Computed values

α-As2Te3 [C2/m, monoclinic]
functional: r2SCAN+D3
ΔH_f: 0.0 eV atom⁻¹
measured: formation enthalpy = -9 kcal/mol (298 K)

B1 PbS
functional: r2SCAN+rVV10, Reuss's bound at 300 K
compression modulus: 56 GPa
measured: bulk modulus = 52.88 GPa (galena, 298 K)

rocksalt LiCl, at the r²SCAN equilibrium geometry
functional: G₀W₀@r2SCAN
calculated band gap E_g: 9.6 eV
measured: band gap = 9.3 eV (NaCl structure)

RbCu2VS4 [Ama2, orthorhombic]
functional: r2SCANh
ΔH_f: -1.0 eV atom⁻¹

double perovskite Ca3WO6
functional: r2SCAN+D3
a-axis length: 5.507 Å
unit-cell parameter b: 5.796 Å
c-axis lattice parameter: 9.652 Å
unit cell parameter beta: 124.47 degrees
measured: a = 5.546, b = 5.809 Å (powder X-ray diffraction, on the paper's own axes)

YbVO4 [I41/amd]
functional: vdW-DF2
ΔH_f: -3.1 eV atom⁻¹

permingeatite (Cu3SbSe4)
functional: optB86b-vdW
calculated band gap E_g: 0.0 eV
measured: band gap = 0.31 eV (298 K)

Be2SiO4 [R-3, rhombohedral]
functional: SCAN
compression modulus: 191 GPa
measured: bulk modulus = 201 GPa (phenakite, single crystal, isothermal, single-crystal XRD compression)

cubic perovskite CsSnCl3
functional: r2SCAN+rVV10
a-axis length: 5.521 Å
measured: a = 5.589 Å (powder XRD)

Y-211 (BaY2CuO5)
functional: r2SCAN meta-GGA
calculated min. direct gap: 1.61 eV

A15 Cr3Ga [Pm-3n, cubic]
functional: AM05
magnetization M: 0.0 Bohr magnetons per atom

chalcopyrite CuInS2
functional: r2SCAN+D4
v_L: 4.83 km/s
transverse speed of sound: 2.37 km/s
Debye temperature T_D: 284 K
measured: Debye temperature = 264 K (bulk)

beta-brass (CuZn) [Pm-3m, cubic]
functional: vdW-DF3-opt2
compression modulus: 124 GPa
measured: bulk modulus = 116.2 GPa (298 K, adiabatic)

L12 YPt3
functional: rVV10
ΔH_f: -1.0 eV atom⁻¹
measured: formation enthalpy = -347.6 kJ/mol, or -0.9007 eV/atom (direct synthesis calorimetry)

CrB-type NiB
functional: AM05
a-axis length: 2.873 Å
unit-cell parameter b: 7.315 Å
c-axis lattice parameter: 2.971 Å
measured: a = 2.93 Å (oC8, on the paper's own axes)

CePt [Cmcm, orthorhombic]
functional: rVV10
ΔH_f: -1.1 eV atom⁻¹
measured: formation enthalpy = -207.6 kJ/mol (298 K, high temperature calorimetry)

cubic MnV2O4
functional: vdW-DF3-opt2
V/N: 11 Å³ per atom
measured: volume = 11.04 Å³/atom (diffraction)

coloradoite (HgTe)
functional: r2SCAN0
remark: without LO-TO splitting
highest optical phonon frequency at Γ: 105 1/cm
measured: HgTe (zinc blende, F-43m): highest zone-centre phonon = 116 cm⁻¹ (film, 1.5 K, resonant Raman scattering)

monoclinic NaSbS2 [C2/c, monoclinic], at the r²SCAN equilibrium geometry
functional: QSGW
calculated band gap E_g: 2.3 eV
measured: band gap = 1.73 eV (monoclinic, powder, 300 K, UV-Vis diffuse reflectance)

Nd4InSbS9 [P43212]
functional: r2SCAN+D4
a-axis length: 10.157 Å
c-axis lattice parameter: 27.952 Å
measured: a = 10.072, c = 27.829 Å (293 K, diffraction)

LaVI5O16 [P21/c]
functional: DFT (PBEsol)
magnetization M: 0.0 Bohr magnetons per atom

orthorhombic CsPbBr3 [Pnma]
functional: PBE+D3
elastic stiffness coefficient c33: 19.0 GPa
elastic stiffness coefficient c44: 5.4 GPa
elastic stiffness coefficient c66: 6.5 GPa

rocksalt NaBr [Fm-3m, cubic]
functional: PBE+D3
V/N: 26 Å³ per atom
measured: volume = 26.65 Å³/atom (305 K, diffraction)

Ca2N [R-3m, rhombohedral]
functional: RPBE
elastic stiffness coefficient c33: 50.5 GPa
elastic stiffness coefficient c44: 3.1 GPa
elastic stiffness coefficient c66: 34.1 GPa

rocksalt EuS
functional: r2SCAN meta-GGA
local spin moment on Eu: 6.79 Bohr magnetons

LaPt [Cmcm, orthorhombic]
functional: rev-vdW-DF2
a-axis length: 3.956 Å
unit-cell parameter b: 11.108 Å
c-axis lattice parameter: 4.548 Å
measured: a = 3.974, b = 11.037, c = 4.558 Å (on the paper's own axes)

NaInO2 [R-3m, rhombohedral]
functional: MS2
calculated band gap E_g: 2.2 eV
measured: band gap = 3.9 eV (rhombohedral delafossite, powder, diffuse reflectance spectroscopy)

YbFe2O4 [R-3m]
functional: DFT (PBEsol)
ΔH_f: -1.9 eV atom⁻¹

Ta4AlC3 MAX phase
functional: optB86b-vdW
V/N: 13 Å³ per atom
measured: volume = 12.64 Å³/atom (293 K, diffraction)

AlB2-type HfB2 [P6/mmm]
functional: AM05
elastic stiffness coefficient c33: 481 GPa
elastic stiffness coefficient c44: 282 GPa
elastic stiffness coefficient c66: 281 GPa

BiCu3O2(SeO3)2Cl [Pmmn], on the r2SCAN+rVV10 structure
functional: DFT (PBEsol)
remark: on the structure from r²SCAN+rVV10, of the electrons alone, at long wavelengths
refractive index: 2.54
birefringence Δn: 0.370

KVO3 [Pbcm, orthorhombic]
functional: revPBE
remark: of the electrons alone, at long wavelengths
refractive index: 1.72
birefringence Δn: 0.160
measured: refractive index = 1.72 (at 589 nm, least principal value), size of the birefringence = 0.142